First-principles data

DFT-PBEsol gives trigonal In3Zn5 (P3m1, no. 156) an average volume per atom of 19 Å3/atom.

PET-OMat-S (machine-learned potential) gives trigonal NbTaC (P3m1, no. 156) (+3% equibiaxial strain in (10-10)) an average volume per atom of 15 Å3/atom.

DFT-PBEsol predicts that hexagonal VNb4Se8 (P63/mmc, no. 194) has an average volume per atom of 20 Å3/atom.

EAM (force field) predicts that hexagonal close-packed palladium (hexagonal close-packed starting structure) has an average volume per atom of 15 Å3/atom. As measured, Pd (Fm-3m) has a volume of 14.71 Å³/atom (diffraction).

PET-MAD-S 1.6 (machine-learned potential) predicts that tetragonal cesium silver antimony chloride (P4/mmm, no. 123) has an average volume per atom of 31 Å3/atom. In experiments on Cs2AgSbCl6 (Fm-3m), the volume is 30.32 Å³/atom (213 K, diffraction).

DFT-PBE gives monoclinic NiPtGeSi (Pm, no. 6) an average volume per atom of 15 Å3/atom.

PET-OMat-S (machine-learned potential) gives tetragonal Pt6CoMn (P4mm, no. 99) an average volume per atom of 15 Å3/atom.

EAM (force field) gives tetragonal Co6PtFe (P4/mmm, no. 123) an average volume per atom of 12 Å3/atom.